ordered W0.5Mo0.5S1.5Se0.5, 2D sheet, -1% in-plane uniaxial strain perpendicular to the shortest lattice vector
functional: r2SCAN
remark: doubtful
VBM depth below vacuum: 6.1 eV

CuMoO4 (Cmcm), +1.6% uniaxial strain along [100]
functional: HSE06
max. atomic spin moment m_s: 0.771 μ_B
energy relative to the unstrained structure: 1.869 meV atom⁻¹
uniaxial stress (tension positive): 2.937 GPa

C4H10N2O4 (No. 19)
functional: DD-RSH-CAM
calculated lowest direct bandgap: 9.787 eV
expt.: optical gap 5.1 eV (single crystal, UV-vis absorbance and diffuse reflectance edge)

B11 TiAg, [110] axis strained by +1.6%, remaining dimensions unchanged
functional: HLE17
electronic DOS in a window of about ±0.2 eV centered on the Fermi energy: 0.777 states/eV per atom

Au5Sn (No. 10)
functional: LDA (VWN)
electronic DOS in a window of about ±0.2 eV centered on the Fermi energy: 0.324 states/eV per atom

Co3Ni4 (I4/mmm), at 4 GPa
functional: MEAM (force field)
cell volume per atom: 11 Å^3/atom

LuInO3 (No. 161)
functional: MACE-MPA-0 (machine-learned potential)
heat of formation: -2.8 eV atom⁻¹

L12 ZrPt3 (No. 221)
functional: r2SCAN
electronic DOS in a window of about ±0.2 eV centered on the Fermi energy: 0.156 states/eV per atom
average electron speed at the Fermi level: 3.890 10⁵ m/s
modulus of rigidity (Hill average): 113.0 GPa
Young's modulus E in the Hill approximation: 293.5 GPa
elastic constant C11: 366.9 GPa
elastic constant C12: 180.9 GPa